Ba2ZrSnO6 in I4/m by r2SCAN → calculated energy gap 4.74 eV [experiment: BaZr0.5Sn0.5O3 (alloy, Pm-3m): band gap = 4.2 eV (UV-vis diffuse reflectance at room temperature)]
Mg2C3 in C2/m, -1.5% biaxial strain in the (100) plane by TASK → calculated Eg^dir 3.470 eV
YRh3P in I4mm by r2SCAN → elastic constant C33 257.9 GPa, elastic constant C44 52.75 GPa, Poisson's ratio (Voigt–Reuss–Hill average) 0.355, longitudinal sound speed in the polycrystalline material 5.451 km/s, transverse wave speed cT in a polycrystalline solid 2.581 km/s, Debye temperature ΘD from the average sound velocity 340.8 K
LiCd2GaTe4 in I-42m, at 1.5 GPa by PBEsol → static dielectric constant 10.6
ScHf3Nb2 in P-62m, on the lattice of ScHf3Zr2 by rev-vdW-DF2 → calculated energy gap 0.00 eV
wurtzite BP, +3% uniaxial strain along [11-20], other dimensions held by HSE06 → calculated Eg^dir 3.300 eV [experiment: BP (F-43m): smallest direct gap = 4.25 eV (film, photo- and electroreflectance)]
TiPtSe4 in P-3m1 by rVV10 → E_f -0.70 eV per atom
Mg3CdO4 in Pmm2, on the lattice of Mg3ZnO4 by sX-LDA → calculated energy gap 2.55 eV
Li2AgIn in F-43m by HISS → density of states within about 0.2 eV of the Fermi energy 0.281 states/eV per atom, ⟨vF⟩ 11.99 10⁵ m/s
SnSi7 in P3m1 by PBEsol → frequency of the lowest Γ-point optical mode (negative values denote imaginary frequencies) 56.19 cm⁻¹, average κL at 300 K 34.13 W/(m K), basal-plane (⊥ c) lattice thermal conductivity at T = 300 K 44.35 W/(m K), lattice thermal conductivity (κxx + κyy + κzz)/3 at 300 K with one isotope per element 36.42 W/(m K)
Gd3ZrO in P-4m2 by r2SCAN → volume per atom 23.6 Å³/atom
InAlO3 in R3m, -3.6% biaxial strain in the (11-20) plane, other dimensions held by LAK → strain energy 47.16 meV atom⁻¹, average of the two in-plane principal stresses (tension taken as positive) -19.71 GPa